Calculated properties

HSE12 predicts that a neutral Va_Pt center (site 1 of 4) in ordered PtGe0.5Si0.5 in Pmc21 (32-site supercell) has a density of states within about 0.4 eV of the Fermi energy of 0.195 states/eV per atom.
DFT-r2SCAN predicts that the (100) surface of NbCoP in Pnma (12.1 Å film) has a nearest-neighbor distance averaged over all atoms of 2.312 angstrom, a film thickness (nucleus to nucleus) of 11.77 angstrom and a minimum distance between any two atoms of 2.109 angstrom.
DFT-PBEsol predicts that Ba1 Pd1 Se2 in Cmcm has an average volume per atom of 27 Å³/atom.
DFT (LDA) predicts that the (100) surface of PdF4 in Fdd2 (11.5 Å film) (remark: doubtful: it includes the strain energy of another functional's geometry) has a surface energy σ of 1.1 J/m^2.
DFT (LDA) predicts that a Lu_La center (site 1 of 2) in ordered LaTa0.5Nb0.5O4 in P2 (on 1 of 4 sublattice sites) (remark: doubtful: it includes the strain energy of another functional's geometry) has a substitution energy of 0.3 eV.
optPBE-vdW predicts that a (110)-oriented surface of Co1 Ni2 Zn1 in P4/mmm (film thickness 5.3 Å) has a net magnetization of 0.6 μB per atom.
DFT-HSE06 gives a (100)-oriented surface of Ag2 Cu1 Sn1 Te4 in I-42m (film thickness 9.2 Å) (remark: doubtful: it includes the strain energy of another functional's geometry) a surface energy σ of 0.4 J/m^2.
DFT-r2SCAN predicts that a neutral Va_Ga center in Ba1 Ga1 Zn1 in Pnma (24-atom simulation cell, with respect to the elemental phases) has an E_f of 0.9 eV.
WC gives a (100)-oriented surface of Hf1 Mg1 Sc1 in P4/nmm (film thickness 11.1 Å) (remark: doubtful: it includes the strain energy of another functional's geometry) a surface energy σ of 1.5 J/m^2.
HSE12s predicts that Ag2 Ra1 S4 Si1 in I222 has a strong-absorption onset (α = 10 μm⁻¹) of 3.908 eV, a reflectance at 589 nm of 18.99 %, a RI at 589 nm of 2.544, an imaginary part of the refractive index at 589 nm of 0.000, a RI at 193 nm of 2.721 and an imaginary part of the refractive index at 193 nm of 1.594.
PET-OMat-S (machine-learned potential) predicts that a neutral Ti_Te center (next to 1 Mo and 2 W) in Mo1 Te8 Ti1 W2 in Pmm2 (24-atom simulation cell, with respect to the elemental phases) (remark: doubtful: it includes the strain energy of another functional's geometry) has an E_f of 2.1 eV.
DFT-HSE06 predicts that a (110)-oriented surface of La8 Zn1 in I4/mmm (film thickness 22.6 Å) has a density of states within about 0.2 eV of the Fermi energy of 1.073 states/eV per atom.
PET-OMAD-S (machine-learned potential) gives Cd4 S5 Se1 Zn2 in P1 a G_H of 21.29 GPa, a Hill-averaged Young's modulus of 57.40 GPa, a largest normal-mode wavenumber at the simulation cell's Brillouin-zone center of 303.4 cm⁻¹, an energy of mixing ΔE_mix (reference states: Zn6S5Se and Cd6S5Se, both in space group C222) of 5.965 meV atom⁻¹, a ν_H of 0.348 and a longitudinal wave speed c_L in a polycrystal of 4.326 km/s.
DFT-PBEsol predicts that Pd1 S6 Zr2 in P-1 has a unit-cell parameter a of 3.444 angstrom, a b lattice parameter of 5.669 angstrom, a c lattice constant of 9.887 angstrom, a crystallographic density D_x of 4.476 g/cc, a nearest-neighbor distance averaged over all atoms of 2.316 angstrom and a mean nearest-neighbour (NN) distance of zirconium for a coordination number of 7 of 2.615 angstrom.
DFT-r2SCAN predicts that Cl substituting for S (next to 3 Mg and 1 Zn) in MgZn2S3 in P63mc (16.7% Cl) has a unit-cell parameter a of 3.832 angstrom, a c lattice constant of 20.07 angstrom, a ⟨d_NN⟩ (dopant site, 4-fold coordination) of 2.723 angstrom and a per-atom volume change ΔV/V_0 of 3.315 %.
DFT-r2SCAN predicts that AlB2 (aluminum diboride) in P6/mmm has a unit-cell parameter a of 2.995 angstrom and a c lattice constant of 3.264 angstrom. Experiment gives it a = 3.006 Å (hexagonal).
rev-vdW-DF2 gives an atomically thin sheet of In1 Si1 Te3 in P-31m (N = 2 layers) a harmonic mean of the directional hole effective masses of 0.303 mₑ.
DFT-r2SCAN predicts that CaBiO3 in R-3 has a compression modulus of 115 GPa.
DFT-PBEsol gives a (010)-oriented surface of Cu1 Sn1 Zr1 in Pnma (film thickness 4.3 Å) a calculated band gap of 0.0 eV.
DFT-HSE06 predicts that copper molybdate-III (remark: not the ground state) has an average volume per atom of 11 Å³/atom. When it is measured, the volume is 11.13 Å³/atom (diffraction).
DFT-PBEsol gives a Nb_Zr center in Al6 Mo1 Zr1 in P4/mmm (on 1 of 4 sublattice sites) a substitution energy of 0.2 eV.
DFT-HSE06 predicts that a (001)-oriented surface of ordered CaSe0.8Te0.2 in I4/m (film thickness 11.9 Å) has a calculated min. direct gap of 2.999 eV.
EAM (force field) gives TaAl6 in I4/mmm (remark: doubtful: it relaxed to a cell whose proportions differ from the given one's by over 8%; without LO-TO splitting) a maximum zone-center phonon frequency (no LO-TO splitting) of 279 cm⁻¹.
mBEEF predicts that a neutral Va_Au center (next to 1 Au and 2 Ga) in Au3 Ga1 Sr2 in Pmm2 (24-site supercell) has a density of states within about 0.4 eV of the Fermi energy of 0.498 states/eV per atom.
DFT-r2SCAN gives a neutral Va_Si center (site 4 of 4) in Co7 Ru1 Si8 in R3 (32-site supercell) a largest atomic shift in the host crystal of 0.103 angstrom.
DFT-r2SCAN predicts that a (010) film of TaWMo2 (about 9 Å thick (on the ordered crystal's own axes), with Ti for the outermost Mo) has a density of states within about 0.2 eV of the Fermi energy of 1.026 states/eV per atom.
DFT-HSE06 gives Ag1 Cu2 Sb1 Te4 in I-42m a density of states within about 0.4 eV of the Fermi energy of 0.061 states/eV per atom.
r2SCAN+rVV10+SOC predicts that Mo1 Se4 Ta1 in Pmma (remark: doubtful: it includes the strain energy of another functional's geometry) has a formation enthalpy of -0.8 eV per atom.
DFT-HSE06 predicts that an In_Sn center in Ag2 Hg1 Se2 Sn1 Te2 in Fmm2 (on 1 of 4 sublattice sites) has a density of states within about 0.4 eV of the Fermi energy of 0.195 states/eV per atom.
PET-OMat-S (machine-learned potential) predicts that a Na_Cr center in C15 NbCr2 (on 1 of 16 sublattice sites) has a substitution energy of 4.8 eV.
DFT-HSE06 gives a (010)-oriented surface of Mn2 Rh3 Si1 in Cmmm (film thickness 18.9 Å) a calculated band gap of 0.0 eV.
WC gives Ba1 Cl2 H1 in P2/m (remark: doubtful: it includes the strain energy of another functional's geometry) a formation enthalpy of -2.0 eV per atom.